Simulation summary

* rhombohedral RbZn2BO3Br2 (R32), Ga incorporated on the Zn sublattice (GaZn), 1 in 8: r2SCAN computed largest eigenvalue gap in the neighborhood of the Fermi level 2.741 eV, computed gap between the highest occupied and lowest unoccupied levels 0.825 eV [observed: undoped RbZn2BO3Br2 (R32): optical gap 5.79 eV (UV absorption edge)]
* monoclinic Sn2Ge3Si7 (Cm): HSE06 computed largest eigenvalue gap in the neighborhood of the Fermi level 0.774 eV, computed gap between the highest occupied and lowest unoccupied levels 0.774 eV
* Al2Se5 (C2/m), neutral Al interstitial, 35-atom cell: HSE06+D3(BJ) computed largest eigenvalue gap in the neighborhood of the Fermi level 1.598 eV, computed gap between the highest occupied and lowest unoccupied levels 0.000 eV
* rhombohedral ordered Ge0.5Si0.5C (R3m): PBE0@PBE computed largest eigenvalue gap in the neighborhood of the Fermi level 1.740 eV, computed gap between the highest occupied and lowest unoccupied levels 1.740 eV
* monoclinic NaTlS3 (Cm): HSE06 computed largest eigenvalue gap in the neighborhood of the Fermi level 1.942 eV, computed gap between the highest occupied and lowest unoccupied levels 1.942 eV
* monoclinic Ta2SnO6 (C2/c), vanadium incorporated on the Ta sublattice, 25% V: LDA computed largest eigenvalue gap in the neighborhood of the Fermi level 1.337 eV, computed gap between the highest occupied and lowest unoccupied levels 1.337 eV
* cubic Ba6HfO8 (Fm-3m): GW (G0W0 from HSE06) computed largest eigenvalue gap in the neighborhood of the Fermi level 3.837 eV, computed gap between the highest occupied and lowest unoccupied levels 3.837 eV
* monoclinic CaAl2O4 (P2_1/m), Cr incorporated on the Al sublattice (CrAl) (site 2 of 2), 1 in 8: PBEsol computed largest eigenvalue gap in the neighborhood of the Fermi level 2.271 eV, computed gap between the highest occupied and lowest unoccupied levels 2.271 eV
* triclinic AgNiSO4F (P-1), neutral Ni-on-S antisite defect (NiS), 32-atom cell: r2SCAN computed largest eigenvalue gap in the neighborhood of the Fermi level 0.768 eV
* tetragonal Cs2NiBrCl5 (I4mm), Se incorporated on the Br sublattice (SeBr), 1 in 4: HSE06 computed largest eigenvalue gap in the neighborhood of the Fermi level 0.723 eV, net spin magnetization integrated over the cell 3 μB, largest single-site spin moment (m_max) 1.047 μB
* orthorhombic ordered Mg2.5Zn0.5N2 (Pmmn), As incorporated on the N sublattice (AsN) (6-fold site), 1 in 16: DD-RSH-CAM computed largest eigenvalue gap in the neighborhood of the Fermi level 1.915 eV, computed gap between the highest occupied and lowest unoccupied levels 1.915 eV
* chalcopyrite AgAlTe2, W incorporated on the Ag sublattice (WAg), 1 in 8: r2SCAN+D3(BJ) (remark: doubtful: a missing or small moment may come from starting with too little spin, or none) computed largest eigenvalue gap in the neighborhood of the Fermi level 0.777 eV, computed gap between the highest occupied and lowest unoccupied levels 0.000 eV [observed: undoped AgAlTe2 (chalcopyrite, I-42d): band gap 2.27 eV (direct)]
* trigonal ZrTi2Sn2S10 (P3m1), neutral Li in an interstitial position (Li_i), 45-atom cell: HSE06+D3(BJ) (remark: doubtful) computed largest eigenvalue gap in the neighborhood of the Fermi level 1.105 eV
* kesterite Cu2ZnGeS4: r2SCAN+D3(BJ)-ATM computed largest eigenvalue gap in the neighborhood of the Fermi level 1.071 eV, computed gap between the highest occupied and lowest unoccupied levels 1.071 eV [observed: optical gap 1.85 eV (kesterite, powder, 298 K, direct-transition Tauc plot, synthesized with 5% sulfur excess, diffuse reflectance)]
* cubic Cs2SrMgBr6 (Fm-3m): r2SCAN computed largest eigenvalue gap in the neighborhood of the Fermi level 4.870 eV, computed gap between the highest occupied and lowest unoccupied levels 4.870 eV
* monoclinic GdNbO4 (C2/c): DD-PBE0 computed largest eigenvalue gap in the neighborhood of the Fermi level 5.405 eV, computed gap between the highest occupied and lowest unoccupied levels 5.405 eV, largest single-site spin moment (m_max) 6.931 μB [observed: band gap 4.93 eV (monoclinic fergusonite, powder, UV-vis diffuse reflectance)]